elpasolite Rb2KInF6: calculated and measured properties

### Lattice constant a
| source | value | notes |
|---|---|---|
| lab | 9.091 Å | 298 K, diffraction |
| lab | 9.091 Å | 298 K, X-ray powder diffraction |
| DFT-r2SCAN | 9.126 Å | calculated |
| DFT-PBEsol | 9.123 Å | calculated |

### Volume
| source | value | notes |
|---|---|---|
| lab | 18.78 Å³/atom | 298 K, diffraction |
| PET-OMat-S (machine-learned potential) | 20.1 Å³/atom | calculated |
| MACE-MPA-0 (machine-learned potential) | 20.13 Å³/atom | calculated |
| DFT-PBE | 20.12 Å³/atom | calculated |
| DFT-r2SCAN | 18.99 Å³/atom | calculated |
| SevenNet-l3i5 (machine-learned potential) | 20.15 Å³/atom | calculated |
| WC | 19.16 Å³/atom | calculated |
| PBE0 | 19.48 Å³/atom | calculated |
| DFT-HSE06 | 19.5 Å³/atom | calculated |
| DFT-PBEsol | 18.91 Å³/atom | calculated |
| PET-MAD-S 1.6 (machine-learned potential) | 18.97 Å³/atom | calculated |

### Highest zone-center phonon (calculated without LO-TO splitting)
| source | value | notes |
|---|---|---|
| lab | 507 cm⁻¹ | Raman scattering |
| DFT-HSE06 | 515 cm⁻¹ | calculated |